| Compound | Space group | System | Theory | Remark | Result | experimental value |
|---|---|---|---|---|---|---|
| AlGa2In2P5 | R3m | - | RPBE | - | effective mass of electrons 0.13 m_0 | - |
| VHfO4 | P2_1/c | +0.8% uniaxial strain along [010] | DFT (PBEsol) | - | electronic density of states near the Fermi level (within about 0.4 eV) 0.420 states/eV per atom; max. atomic spin moment ms 0.986 μB; E_strain 0.303 meV atom⁻¹; uniaxial stress (tension positive) 1.200 GPa | - |
| Mo4SSe7 | Pm | +2.4% uniaxial strain along [100], other dimensions held | PBE+D3(BJ) | - | hole effective mass mh* harmonically averaged over directions 0.846 m_0; E_strain 5.899 meV atom⁻¹; uniaxial stress (tension positive) 4.208 GPa | - |
| Ta3LaO9 | C2/m | +0.8% uniaxial strain along [001] | DFT (PBEsol) | - | E_strain 0.466 meV atom⁻¹; uniaxial stress (tension positive) 1.459 GPa | - |
| NbW2MoC4 | Pmm2 | at 5 GPa | r²SCAN+rVV10 | - | electronic density of states near the Fermi level (within about 0.2 eV) 0.338 states/eV per atom | - |
| SbNbS4 | Cmmm | - | PET-OMAD-S (machine-learned potential) | - | ΔHf -0.48 eV per atom | - |
| Ta2ScYO8 | P2 | - | DFT (PBE) | doubtful: it includes the strain energy of another functional's geometry | ΔHf -3.37 eV per atom | - |
| ordered AlP0.5Sb0.5 | F-43m | - | SevenNet-0 (machine-learned potential) | - | E − E(P-4m2 ordering) 8.347 meV atom⁻¹ | - |
| CdSnTe2 | R-3m | - | DFT (PBEsol) | - | electronic density of states near the Fermi level (within about 0.2 eV) 0.276 states/eV per atom; average vF 6.537 10⁵ m/s | - |
| galena (PbS) | - | - | WC | - | calculated energy gap 0.38 eV | band gap 0.41 eV (cubic, 298 K) |
| Gd2SiMoO8 | I-4 | +1.5% biaxial strain in the (001) plane | DFT (PBEsol) | - | total magnetic moment per atom 1.17 μB per atom | - |
| MgZn2O3 | P3m1 | - | PBE0@PBE | - | calculated energy gap 3.87 eV | MgZn2O3 (alloy, P63mc): band gap 3.99 eV (film, optical transmission) |